crystal & space group & system & theory & cell volume per atom [Å³ per atom] & measured \\
\hline
cubic perovskite cesium cadmium fluoride & - & - & PW91 & 18.7 & - \\
ZnMgTe2 & P-4m2, no. 115 & biaxial ε∥ = -4.5%, (001) plane & MACE-MPA-0+D3(BJ) (machine-learned potential) & 29.8 & - \\
W2RhTa & P4/mmm, no. 123 & - & DFT (LDA) & 15.5 & - \\
zinc oxide & - & biaxial ε∥ = +3.6%, (0001) plane & rigid-ion Morse (force field) & 11.5 & unstrained ZnO (P63mc): volume = 11.90 Å³/atom (293 K, diffraction) \\
Al4Sb3P & P-43m, no. 215 & - & PET-OMat-S (machine-learned potential) & 27.6 & - \\
CdMgSe2 & R3m & - & DFT (LDA) & 26.2 & - \\
indium nitride & - & - & DFT-PBEsol & 15.5 & volume = 15.39 Å³/atom (diffraction) \\
rock-salt calcium sulfide & - & -1.2% axial strain in the [001] direction & PBE+D3(BJ) & 22.1 & unstrained CaS (Fm-3m): volume = 23.03 Å³/atom (diffraction) \\
GaBSb2 & P-4m2, no. 115 & - & DFT-PBE & 24.0 & - \\
AlYN2 & P3m1, no. 156 & - & DFT (LDA) & 13.8 & - \\
cubic tantalum carbide & - & - & DFT-PBEsol & 10.9 & volume = 11.04 Å³/atom (diffraction) \\
6H-SiC & P63mc & started as P63mc (form 1) & Tersoff (force field) & 10.1 & volume = 10.36 Å³/atom (6-layer polytype, diffraction) \\
zinc-blende ZnS & - & biaxial ε∥ = +2.4%, (001) plane & DFT-PBEsol & 19.5 & unstrained ZnS (F-43m): volume = 19.78 Å³/atom (diffraction) \\
Be2MgN2 & P-3m1, no. 164 & -0.5% axial strain in the [0001] direction & TPSS & 7.7 & unstrained Be2MgN2 (P-3m1): volume = 7.70 Å³/atom (diffraction) \\
zinc-blende aluminum phosphide & - & biaxial ε∥ = -1.5%, (001) plane & TPSS & 20.4 & - \\
wurtzite zinc selenide & - & - & Stillinger-Weber (force field) & 22.8 & volume = 22.39 Å³/atom (diffraction) \\
Be2AlRh3 & P-3m1 & - & DFT (LDA) & 11.2 & - \\
copper & - & - & DFT (LDA) & 10.8 & volume = 11.81 Å³/atom (diffraction) \\
RbCl & Pm-3m & - & DFT-PBEsol & 29.4 & RbCl (Fm-3m): volume = 35.60 Å³/atom (diffraction) \\
ZnBeS2 & P3m1, no. 156 & - & DFT-PBEsol & 16.7 & - \\
Al2ScInN4 & I-4, no. 82 & - & PET-MAD-S 1.6 (machine-learned potential) & 12.5 & - \\
zinc-blende beryllium selenide & - & under an applied pressure of 12 GPa & GFN1-xTB (tight binding) & 15.3 & - \\
indium antimonide & - & - & DFT-PBEsol & 34.6 & volume = 34.12 Å³/atom (diffraction) \\
AlInP2 & P3m1, no. 156 & - & MACE-MPA-0 (machine-learned potential) & 23.6 & - \\
shandite-type Ni3Sn2S2 & R-3m & -0.75% biaxial strain in the (0001) plane & DFT-PBEsol & 15.6 & unstrained Ni3Sn2S2 (R-3m): volume = 16.25 Å³/atom (diffraction) \\
rock-salt barium selenide & - & - & PET-OMat-S (machine-learned potential) & 37.4 & volume = 35.94 Å³/atom (diffraction) \\
NbWC2 & P-6m2, no. 187 & - & PET-OMAD-S (machine-learned potential) & 10.8 & - \\
HfSiC2 & P-4m2 & - & DFT-PBEsol & 12.9 & - \\
AlBN2 & Pm & - & rev-vdW-DF2 & 9.6 & - \\
rock-salt magnesium sulfide & Fm-3m, no. 225 & - & PBE+D3(BJ) & 17.6 & volume = 17.61 Å³/atom (diffraction) \\
Al2PSb & R-3m, no. 166 & - & DFT (LDA) & 19.1 & - \\
AlGaP2 & P-4m2, no. 115 & biaxial ε∥ = +1.2%, (110) plane & DFT-PBEsol & 20.5 & - \\